Computed values

DFT (PBE) predicts that a (10-10)-oriented surface of rhombohedral InGaS3 (R32, No. 155) (5.6 Å thick layer) has a surface energy of -0.01 J m⁻².
DFT (PBE) predicts that diamond cubic Si (Fd-3m) has a Hill-averaged shear modulus G_H of 62.12 GPa, a Hill-averaged Young's modulus of 151.1 GPa, a C11 of 152.6 GPa, a C12 of 56.73 GPa, a C44 of 73.88 GPa and a Poisson's ratio (Hill) of 0.216. Experiment gives it a shear modulus of 67 GPa (polycrystal, 298 K), a Young's modulus of 165 GPa, a C11 of 166 GPa (diamond, ultrasonic wave propagation), a C12 of 63.5 GPa (single crystal, Debye-Sears effect), a C44 of 79.62 GPa (diamond, 298 K, p-type, 410 ohm cm, ultrasound) and a Poisson's ratio of 0.22 (298 K).
DFT (PBEsol) predicts that cubic Li6CdBr8 (Fm-3m, No. 225) has a Hill-averaged shear modulus G_H of 15.70 GPa, a Hill-averaged Young's modulus of 39.05 GPa, a C11 of 43.89 GPa, a C12 of 16.17 GPa, a C44 of 17.06 GPa and a highest zone-center phonon frequency of the computed cell of 354.0 cm-1.
DFT (PBE) predicts that a neutral Ti-site vacancy (V_Ti) in cubic Ta3Ti (Fm-3m, No. 225) (32-atom simulation cell, Ti-rich chemical potentials) (remark: doubtful) has a defect formation energy of 2.21 eV.
optB86b-vdW gives neutral S on the Mo site (S_Mo) (next to 6 S) in monoclinic W2Mo2S7Se (Pm, No. 6) (periodic cell with 24 atoms) a calculated widest band gap in the vicinity of the Fermi level of 0.331 eV and a calculated energy of the lowest unoccupied state relative to the highest occupied state of 0.027 eV.
vdW-DF-cx predicts that a (110)-oriented surface of cubic InCo (Pm-3m, No. 221) (8.7 Å thick layer) (remark: doubtful: it includes the strain energy of another functional's geometry) has a surface energy of 1.52 J m⁻².
HSE06 hybrid DFT predicts that a nanosheet of rhombohedral BiSbSTe2 (R3m, No. 160) (2-layer slab) has a calculated E_g of 0.59 eV.
DFT (PBEsol) gives a (010)-oriented surface of orthorhombic Ga2AlPAs2 (Imm2, No. 44) (8.0 Å thick layer) a calculated E_g of 1.06 eV.